Formula, Space group, Case, Method, Result, lab value
CsHgGaF6, "P312, No. 149", -, DFT (PBEsol), calculated electronic band gap 3.1 eV, -
Cd5BeS3Se3, "P3m1, No. 156", -, r2SCAN meta-GGA, m_e* 0.15 mₑ, -
CaLa2HfO6, P-6m2, -, rSCAN, m_e* 0.78 mₑ, -
MgAuB4, "P6/mmm, No. 191", -, MACE-MPA-0 (machine-learned potential), formation enthalpy 0.2 eV/atom, -
Li2TaO3, "C2/m, No. 12", "ordered, space group Imm2", SevenNet-l3i5 (machine-learned potential), cell volume per atom 9 Å3/atom, -
NbFePd4, "Cmmm, No. 65", -, DFT (PBEsol), density of electronic states g(E) within roughly 0.4 eV on either side of the Fermi level 0.711 states/eV per atom; max. atomic spin moment m_s 2.415 μ_B, -
chalcopyrite CuBS2, -, "under biaxial strain of +1.6% in the (100) plane, other dimensions fixed", r2SCAN meta-GGA, calculated direct band gap 2.053 eV, "unstrained CuBS2 (I-42d): band gap = 3.61 eV (powder, UV-Vis diffuse reflectance)"
TaTi2SiC4, "P3m1, No. 156", -3% equibiaxial strain in (10-10), r2SCAN meta-GGA, density of electronic states g(E) within roughly 0.2 eV on either side of the Fermi level 0.249 states/eV per atom; E_strained − E_unstrained 23.95 meV atom⁻¹; half-trace of the in-plane stress tensor (compression negative) -10.20 GPa, -
In3Al3P2As4, "P3m1, No. 156", "under biaxial strain of +1.5% in the (0001) plane, other dimensions fixed", DFT (PBEsol), calculated electronic band gap 0.4 eV, -
Ta8Nb3, C2/m, -3% biaxial strain in the (001) plane, DFT (PBEsol), cell volume per atom 17 Å3/atom, -
RbMgBiCl6, "P312, No. 149", P = 4.5 GPa, HSE06 hybrid DFT, relative change in volume ΔV/V_0 -18.23 %, -
ordered GeSe0.5Te0.5, -, "sheet, in-plane strain: +1.5%, biaxial", DFT (PBEsol), E_strained − E_unstrained 3.262 meV atom⁻¹; average in-plane stress (tensile positive) 0.892 N/m, -
KBaSb, P-62m, -, HSE06 hybrid DFT, calculated direct band gap 1.222 eV; harmonic mean of the directional hole effective masses 0.319 mₑ, -
InGaS3, "Cmc2_1, No. 36", -, r2SCAN+D3(BJ), length of lattice vector a 3.763 Å; unit cell dimension b 19.20 Å; c-axis length 6.153 Å; ρ_calc 4.194 g/cm3; average nearest-neighbor distance 2.327 Å; d_min(S–first shell) 2.230 Å, "a = 3.811, b = 19.06, c = 6.194 Å (on the paper's own axes)"
LuFeNO, "P4/mmm, No. 123", -, LDA+U, density of electronic states g(E) within roughly 0.2 eV on either side of the Fermi level 0.479 states/eV per atom; Fermi velocity averaged over the Fermi surface 2.796 10⁵ m/s; near-E_F spin polarization -99.85 %; max. atomic spin moment m_s 3.656 μ_B, -
MnBr2Cl, "Ama2, No. 40", -, DFT-LDA, density of electronic states g(E) within roughly 0.2 eV on either side of the Fermi level 0.569 states/eV per atom; near-E_F spin polarization 70.65 %; max. atomic spin moment m_s 3.008 μ_B, -